Calculated properties

When Ca4HgPb2 (R-3m) is calculated with PET-MAD-S 1.6 (machine-learned potential), the cell volume per atom is 32.0 Å³/atom.
We ran r²SCAN on tetragonal CuNb5 (P4/mmm) and found that its lattice parameter along the a axis is 3.330 angstrom, its unit-cell parameter c is 9.176 angstrom, its density ρ is 8.618 g cm⁻³ and its ⟨d_NN⟩ is 2.789 angstrom.
When tetragonal Zr2Ba2S5 (P4/mmm) is calculated with SevenNet-0 (machine-learned potential), the cell volume per atom is 26.4 Å³/atom.
We ran PBEsol on orthorhombic RuCr3Mo2Mn2 (Pmmm) (pressurized to 9 GPa) and found that its near-Fermi-level density of states (DOS, window half-width ≈ 0.2 eV) is 1.007 states/eV per atom, its spin polarization near the Fermi level is 19.80 % and its largest on-site spin moment is 2.632 μB.
We ran r²SCAN on monoclinic W5Mo4 (C2/m) (ε_biax = -3% in the (001) plane, all other strains zero) and found that its near-Fermi-level density of states (DOS, window half-width ≈ 0.2 eV) is 0.466 states/eV per atom, its strain-induced change in total energy is 68.87 meV atom⁻¹ and its average in-plane stress (tensile positive) is -24.53 GPa.
When pseudowollastonite-type SrSiO3 (+1.2% [010] uniaxial strain) is calculated with rigid-ion Morse (force field), the strain-induced change in total energy is 0.313 meV atom⁻¹ and the σ (uniaxial, tension positive) is 0.551 GPa.
When tetragonal Bi2SnMg (I-42d) (pressurized to 1.5 GPa) is calculated with PBEsol, the cell volume per atom is 35.8 Å³/atom.
When monoclinic ordered Zr0.5Ti0.5S2 (P2/m) (ε_biax = -3% in the (100) plane) is calculated with r²SCAN+D3(BJ), the cell volume per atom is 19.9 Å³/atom.
We ran HSE06 on tetragonal CuPN2 (I-42d) (ε_biax = +0.8% in the (100) plane) and found that its conduction-band effective mass is 0.38 m_e.
We ran PBEsol on Sc2CoNiZn2 (C2/m) and found that its reflectivity at 589 nm is 58.97 %, its n(589 nm) is 2.871, its extinction coefficient k at 589 nm is 3.607, its n(193 nm) is 1.354 and its extinction coefficient k at 193 nm is 1.747.
When orthorhombic SnCdAs2 (Ama2) is calculated with HSE06 (remark: doubtful: it includes the strain energy of another functional's geometry), the formation energy from the elements is -0.16 eV/atom. In the lab, SnCdAs2 (I-42d) shows a formation enthalpy of -60.7 kJ/mol, or -0.157 eV/atom.
When Cu2CdZrTe4 (Aem2) is calculated with PBEsol (remark: without LO-TO splitting), the highest optical phonon frequency at Γ is 227 1/cm.
When tetragonal AlKSe2 (I4/mcm) is calculated with PBEsol+D3(BJ), the shear modulus (VRH average) is 23.29 GPa, the Young's modulus E in the Hill approximation is 56.81 GPa, the second-order elastic constant C11 is 58.39 GPa, the second-order elastic constant C12 is 17.42 GPa and the second-order elastic constant C13 is 14.01 GPa.
When orthorhombic GaIn5P4Sb2 (Pmm2) (ε_biax = -1.6% in the (010) plane) is calculated with HSE06, the calculated smallest valence-to-conduction band gap at the same k-point is 0.538 eV.
When triclinic AlGaCu2S4 (P1) is calculated with r²SCAN, the cell volume per atom is 18.5 Å³/atom.
When tetragonal Au4In2SbAs (I4/mmm) is calculated with PBEsol, the formation energy from the elements is -0.05 eV/atom.
When CrIn (Fd-3m) is calculated with HISS, the cell volume per atom is 20.2 Å³/atom.
We ran r²SCAN on Si2Ge3 (R3m) (at 3 GPa) and found that its cell volume per atom is 20.9 Å³/atom.
When trigonal Pt2TiS6 (P-31m) is calculated with r²SCAN+rVV10, the conduction-band effective mass is 1.31 m_e.
We ran rMS-RPBEl on monoclinic WAs4 (C2/c) and found that its cell volume per atom is 19.8 Å³/atom.
When monoclinic La8As2Te4SeS (C2/m) is calculated with r²SCAN, the bulk modulus B is 64 GPa.
We ran PBEsol on trigonal ordered Hg0.5Mg0.5Te (P3m1) and found that its density ρ is 5.858 g cm⁻³, its ⟨d_NN⟩ is 2.800 angstrom, its lattice parameter along the a axis is 4.590 angstrom, its unit-cell parameter c is 7.460 angstrom and its average nearest-neighbor distance at the 4-coordinate Mg site is 2.792 angstrom.
We ran HISS on MnFeNi4Ga2 (P4/mmm) (+1% uniaxial strain along [001]) (remark: doubtful: it relaxed to a cell whose proportions differ from the given one's by over 8%) and found that its calculated energy band gap is 0.00 eV.
When triclinic ICl3 (P-1) (pressurized to 1 GPa) is calculated with mTASK, the calculated energy band gap is 2.72 eV.
When half-Heusler NiDySb is calculated with PBEsol, the net magnetic moment μ is 1.65 Bohr magnetons per atom.
We ran r²SCAN on monoclinic Zn4Ca2SrBaGe4 (C2/m) and found that its near-Fermi-level density of states (DOS, window half-width ≈ 0.4 eV) is 0.194 states/eV per atom.
We ran LDA on Ca2RhO4 (I4/mmm) and found that its near-Fermi-level density of states (DOS, window half-width ≈ 0.2 eV) is 0.617 states/eV per atom, its largest on-site spin moment is 0.000 μB and its spin polarization near the Fermi level is -2.50 %.
We ran PBEsol on vacancy-ordered double perovskite Cs2PtCl6 (Fm-3m) (+1.6% uniaxial strain along [110]) and found that its lowest q = 0 optical phonon frequency ν_opt (minus sign if imaginary) is 45.79 1/cm, its average high-frequency dielectric constant is 3.220 and its direction-averaged n(0) is 1.794. In experiments on unstrained Cs2PtCl6 (cubic I1_1, Fm-3m), the refractive index is 1.757 (at 589 nm).
When tetragonal AlCuCo2 (P4/mmm) (at the lattice parameters of Ru2CuAl) is calculated with r²SCAN (remark: doubtful), the second-order elastic constant C11 is 205.2 GPa, the second-order elastic constant C12 is -7.44 GPa, the second-order elastic constant C13 is 74.16 GPa, the second-order elastic constant C33 is 99.43 GPa and the second-order elastic constant C44 is 91.98 GPa.
When KHgF3 (Pm-3m) is calculated with HSE06, the cell volume per atom is 18.7 Å³/atom. Measurements on KHgF3 (Cmmm) find a volume of 17.15 Å³/atom (diffraction).
When orthorhombic Sc2CaO4 (Pnma) (pressurized to 5 GPa) is calculated with PBEsol, the cell volume per atom is 11.3 Å³/atom. In the lab, Sc2CaO4 (Pnma) at ambient pressure shows a volume of 12.20 Å³/atom (diffraction).
We ran WC on rhombohedral B7P3As2Sb2 (R3m) (remark: doubtful: it includes the strain energy of another functional's geometry) and found that its formation energy from the elements is 0.02 eV/atom.